Measurements on CdCO3 (R-3c) find a formation enthalpy of -750.6 kJ/mol, or -1.556 eV/atom. We ran SevenNet-l3i5 (machine-learned potential) on calcite-type cadmium carbonate and found that its energy of formation is -1.37 eV/atom.
We ran PBE+D3(BJ) on B32 LiZn and found that its theoretical band gap is 0.00 eV.
As measured, Cu (Fm-3m) at ambient pressure has a volume of 11.50 Å³/atom (diffraction). When fcc copper (pressure: 4 GPa) is calculated with PBEsol, the volume is 11.1 Å³/atom.
When cubic HgF2 (mercury(II) fluoride) (#225) is calculated with LDA, the theoretical band gap is 0.57 eV.
We ran PET-MAD-S 1.6+D3(BJ) (machine-learned potential) on rhombohedral ZnGeN2 (zinc germanium nitride) (#166) and found that its elastic constant C44 is 68.25 GPa, its Poisson's ratio (Hill average) is 0.288, its longitudinal speed of sound in a polycrystal is 7.129 km/s, its transverse speed of sound in a polycrystal is 3.888 km/s and its elastic Debye temperature is 612.4 K.
We ran r2SCAN on tetragonal GeSi3 (#115) (+3.6% equibiaxial strain in (110), other strain components zero) and found that its mean distance to the nearest neighbour is 2.427 Å, its shortest distance from Ge to its first shell of neighbours is 2.452 Å and its longest distance from Ge to its first shell of neighbours is 2.452 Å.
We ran r2SCAN on cubic Nb-Ta compound NbTa (#221) (at the lattice parameters of NbW) and found that its density of states within about 0.2 eV of the Fermi level is 1.309 states/eV per atom, its mean Fermi velocity is 5.939 10⁵ m/s, its Drude plasma energy (mean over directions) is 9.731 eV and its resistivity times mean free path, ρλ (mean over directions) is 3.852 10⁻¹⁶ Ω m².
In experiments on unstrained BaMg2Sb2 (P-3m1), the volume is 31.92 Å³/atom (diffraction). When trigonal barium magnesium antimonide (BaMg2Sb2) (#164) (+0.8% biaxial strain parallel to (0001)) is calculated with PBEsol, the volume is 32.0 Å³/atom.
In experiments on TaAl3 (I4/mmm), the resistivity is 141.9 μΩ cm. When D022 tantalum trialuminide (#139) is calculated with PBEsol (remark: doubtful), the resistivity from phonons at 300 K (in the basal plane) is 24.33 μΩ cm, the resistivity from phonons at 300 K (along c) is 22.43 μΩ cm, the electron-phonon coupling constant λ is 0.120 and the electrons' mean free path at 300 K is 30.03 nm.
When trigonal BeCl2 (beryllium chloride) (#152) is calculated with PBEsol (remark: without LO-TO splitting), the top optical phonon is 601 cm-1.
When In2BAsSb2 (I-4m2) is calculated with PBEsol (remark: without LO-TO splitting), the top optical phonon is 475 cm-1.
When Pb2HgTe3 (P-3m1) is calculated with r2SCAN, the volume is 32.7 Å³/atom.
When cubic Sr4SeS3 (#221) is calculated with PET-OMAD-S (machine-learned potential), the volume is 27.4 Å³/atom.
When tetragonal CrB (I41/amd) is calculated with PET-OMAD-S (machine-learned potential) (remark: without LO-TO splitting), the top optical phonon is 831 cm-1.
When monoclinic yttrium tantalum selenide (YTaSe4) (#13) is calculated with PET-OMAD-S (machine-learned potential) (remark: without LO-TO splitting), the top optical phonon is 266 cm-1.
Measurements on NiSi2 (Fm-3m) find a resistivity of 50 μΩ cm. We ran r2SCAN on NiSi2 (Fm-3m) and found that its phonon-limited resistivity at 300 K is 11.6 μΩ cm.